Simulation summary

r²SCAN gives CsTaF6 (cesium hexafluorotantalate) in No. 148 a r2SCAN high-frequency relative permittivity of 2.14. r²SCAN gives BeP2 (beryllium diphosphide) in No. 14 a r2SCAN high-frequency relative permittivity of 8.52. r²SCAN gives Al2SiO5 in Imm2 a r2SCAN high-frequency relative permittivity of 2.93. r²SCAN predicts that ilmenite-type magnesium metagermanate in No. 148 has a r2SCAN high-frequency relative permittivity of 3.38. r²SCAN predicts that Hf2O3Se in No. 4 has a r2SCAN high-frequency relative permittivity of 5.87. r²SCAN gives Mg2SiO4 (magnesium orthosilicate) in No. 227 a r2SCAN high-frequency relative permittivity of 2.90. r²SCAN predicts that Ag2CdSiTeS3 in Cm has a r2SCAN high-frequency relative permittivity of 6.68. r²SCAN predicts that ordered CsBa0.25Sr0.75AsO3 in No. 1 has a r2SCAN high-frequency relative permittivity of 3.01. r²SCAN gives MgCd4Ge2Te4Se3 in P3m1 a r2SCAN high-frequency relative permittivity of 11.04. r²SCAN gives defect chalcopyrite magnesium gallium selenide a r2SCAN high-frequency relative permittivity of 5.91. r²SCAN gives Na4Ga3Ti3O12I in P-43n a r2SCAN high-frequency relative permittivity of 2.79. r²SCAN gives LiScO2 (lithium scandate) in No. 141 a r2SCAN high-frequency relative permittivity of 3.94. r²SCAN gives ordered BeGe0.5Si0.5N2 in No. 31 a r2SCAN high-frequency relative permittivity of 4.57. r²SCAN predicts that RbNbO3 (rubidium niobate) in No. 160 has a r2SCAN high-frequency relative permittivity of 4.68. r²SCAN gives CaV4O11 in C2/m a r2SCAN high-frequency relative permittivity of 3.99. r²SCAN predicts that NaMgH3 in Pnma has a r2SCAN high-frequency relative permittivity of 3.34. r²SCAN gives CuGaTe4Zn2 in No. 82 a r2SCAN high-frequency relative permittivity of 9.49. r²SCAN gives Al2O9SiTi2 in No. 15 a r2SCAN high-frequency relative permittivity of 4.57. r²SCAN gives w-boron nitride a r2SCAN high-frequency relative permittivity of 4.46. In experiments on BN (F-43m), the electronic permittivity is 4.46. r²SCAN gives K2N4O3 in No. 26 a r2SCAN high-frequency relative permittivity of 2.40. r²SCAN gives Rb2CuTaTe4 in Fddd a r2SCAN high-frequency relative permittivity of 5.92. r²SCAN predicts that GaSe in P-6m2 has a r2SCAN high-frequency relative permittivity of 6.86. Measurements on GaSe (P-6m2) find an electronic permittivity of 6.73 (ε, in the basal plane, infrared reflectivity). r²SCAN predicts that O7Sn4 in No. 84 has a r2SCAN high-frequency relative permittivity of 4.98. r²SCAN gives Cl7Na3Sn in No. 8 a r2SCAN high-frequency relative permittivity of 2.46.